crystal; symmetry; system; method; volume [Å3/atom]; observed
Al8 Cu3 Pt1; C222, #21; +1.5% biaxial strain in the (001) plane; PBE; 15.6; -
Al5 As1 N2 Sb2; C2, #5; -; PET-MAD-S 1.6 (machine-learned potential); 18.5; -
wurtzite InP; -; -; PBE+D3(BJ); 25.8; InP (F-43m): volume 25.03 Å³/atom (diffraction)
ordered MoSe0.75Te1.25; Pm, #6; -; rev-vdW-DF2; 23.8; -
ordered Ge1.5Si1.5N4; P-6, #174; +1% uniaxial strain along [0001]; PET-OMat-S (machine-learned potential); 11.7; -
AuScAg2; Fm-3m; -; PBE; 18.5; -
Ba1 Li1 P1; P-6m2, #187; -; PW91; 25.4; -
Ge1 Ni3 Pd1 Si3; Pm, #6; at 12 GPa; PET-OMat-S (machine-learned potential); 12.4; -
NbSF2; P4/mmm; -1.5% biaxial strain in the (001) plane; revPBE; 19.5; -
Pd3 V1; Fmmm, #69; -; PBE; 14.7; Pd3 V1 (I4/mmm): volume 14.34 Å³/atom (diffraction)
Al4 Cu2 Ni1 Pt1; Pmmm, #47; -; PBE; 13.4; -
Ge2 Si2 Ti1 Zr1; C2, #5; -; PET-OMat-S (machine-learned potential); 16.5; -